vdW-DF predicts that Au2NaKSe2 (No. 38) has a calculated band gap of 1.74 eV. DFT-r2SCAN predicts that GaIn3Sb4 (No. 25) (remark: without LO-TO splitting) has a highest zone-center phonon frequency of 202 cm⁻¹. BEEF-vdW predicts that SnZnCu2S4 (No. 82) (-2.4% biaxial strain in the (001) plane) has a volume of 20.5 Å³ per atom. In the lab, unstrained SnZnCu2S4 (I-4) shows a volume of 20.02 Å³/atom (293 K, diffraction). DFT-PBEsol predicts that YAg2NaCl6 (No. 148) has a formation energy of -1.48 eV per atom. GLLB-SC predicts that SiGe (P-6m2) (+3.6% shear strain between [0001] and [11-20]) has a calculated band gap of 0.60 eV. Experiment gives Si0.5Ge0.5 (alloy, amorphous) an optical gap of 1.43 eV (film, hydrogenated a-Si,Ge:H, about 50 at.% Ge, magnetron sputtered, Tauc plot). rVV10 predicts that VOCl (C2/m) has a density of states within about 0.2 eV of the Fermi level of 0.441 states/eV per atom and a spin polarisation near the Fermi level of 100 %. r2SCAN+rVV10 gives Ta4Nb4CoRu (Cmmm) a formation energy of -0.15 eV per atom. vdW-DF3-opt1 gives GaZnSr (No. 194) a volume of 23.7 Å³ per atom. HSE12s+SOC predicts that Zn4AuZr (No. 191) (+0.8% biaxial strain in the (11-20) plane) has a density of states within about 0.2 eV of the Fermi level of 0.371 states/eV per atom. DFT-PBEsol predicts that SnAlNaTeSe3 (No. 1) (at 2 GPa) has a volume of 27.5 Å³ per atom. DFT-HSE06 gives NaCsSe (No. 187) a mean electron effective mass of 0.28 electron masses. WC gives B4P2AsSb (No. 156) a formation energy of -0.04 eV per atom. HSE06+BSE gives CuNa2PS4 (No. 82) a binding energy of the lowest direct exciton of 0.695 eV, an energy of the lowest bright exciton of 2.857 eV and a refractive index at 589 nm with excitons of 2.468. DFT-HSE06 gives AgMgCl3 (No. 162) (+2.4% biaxial strain in the (11-20) plane) a calculated band gap of 4.54 eV. DFT (LDA) predicts that LiSrAs (P-6m2) (remark: doubtful) has a hole mass (harmonic mean over directions) of 0.497 m_e. DFT-PBEsol gives HgAg2SiSeTe3 (No. 8) a volume of 29.0 Å³ per atom. DFT (LDA) predicts that SnCuSr (No. 194) (on the lattice of SrCuGe) has a density of states within about 0.2 eV of the Fermi level of 0.663 states/eV per atom. DFT-PBEsol gives NbW3Al4 (Pm) (on the lattice of Ti3NbAl4) (remark: without LO-TO splitting) a highest zone-center phonon frequency of 375 cm⁻¹. PBEsol+DMFT predicts that PdTa3 (No. 223) has a largest lasting moment of a d shell in the paramagnet of 0.022 μB, a largest instantaneous moment of a d shell of 0.894 μB and a mass enhancement of the quasiparticles of 1.007. AM05 predicts that Al2GaIn3N6 (No. 156) (+2.4% biaxial strain in the (0001) plane) has a volume of 13.5 Å³ per atom. DFT-PBEsol gives ZnBe2SSe2 (No. 36) a lowest optical phonon at the zone centre (negative if imaginary) of 80.06 cm⁻¹, a mean electronic relative permittivity of 6.225 and a long-wavelength refractive index (mean over directions) of 2.495. DFT (LDA) predicts that Pb2Tl2KCs (No. 99) has a lowest optical phonon at the zone centre (negative if imaginary) of 32.78 cm⁻¹. PBEsol+SOC gives GdIr2Ga2 (I4/mmm) (+2% uniaxial strain along [001], other dimensions held) a density of states within about 0.2 eV of the Fermi level of 0.601 states/eV per atom, a largest spin moment on one atom of 6.758 μB and a largest orbital moment on one atom, in size of 0.047 μB. DD-r2SCANH gives B2AsP (No. 8) a calculated band gap of 1.81 eV.